Simulation summary

- Pb₂SnHfO₆ in No. 160, -4.5% uniaxial strain along [11-20]: PBEsol calculated smallest direct gap 2.787 eV
- cubic HfO₂ in No. 225, at 12 GPa: GW (G₀W₀@LDA) calculated smallest direct gap 5.684 eV; vs experiment: HfO2 (monoclinic, P21/c) at ambient pressure: smallest direct gap 5.61 eV (powder, 300 K, diffuse reflectance)
- GeSnO4 in P-4m2: B3LYP calculated smallest direct gap 2.842 eV
- MgPbO2 in P4mm: HSE06@PBE calculated smallest direct gap 2.665 eV
- ordered Sn₀.₅Ge₀.₂₅Si₀.₂₅ in No. 115, +1% uniaxial strain along [110], other dimensions held: PBE0 calculated smallest direct gap 1.133 eV
- ordered Cd₀.₅Zn₀.₅Te in No. 160: HSE06+D3(BJ) calculated smallest direct gap 1.533 eV
- anatase TiO₂, +3% shear strain between [110] and [001]: GW (G₀W₀@PBE) calculated smallest direct gap 3.946 eV; vs experiment: unstrained TiO2 (anatase, I41/amd): smallest direct gap 3.5 eV
- 4H-SiC in P63mc, +2% uniaxial strain along [11-20]: HSE03 calculated smallest direct gap 4.140 eV; vs experiment: unstrained SiC (3C, F-43m): smallest direct gap 6.0 eV (298 K)
- Pb₃ZrTi₂O₉ in No. 99, +2.4% uniaxial strain along [001], other dimensions held: LDA calculated smallest direct gap 2.794 eV
- KLaTi₂O₆ in No. 225, on the lattice of KLaHf2O6: HSEsol calculated smallest direct gap 2.752 eV
- SnSe₂ in No. 122: HSE06 calculated smallest direct gap 1.934 eV; vs experiment: SnSe2 (CdI2 type (C6), P-3m1): smallest direct gap 1.62 eV (direct transition, optical absorption)
- LiC in No. 71, +3% biaxial strain in the (010) plane, other dimensions held: HSE06@PBE calculated smallest direct gap 4.710 eV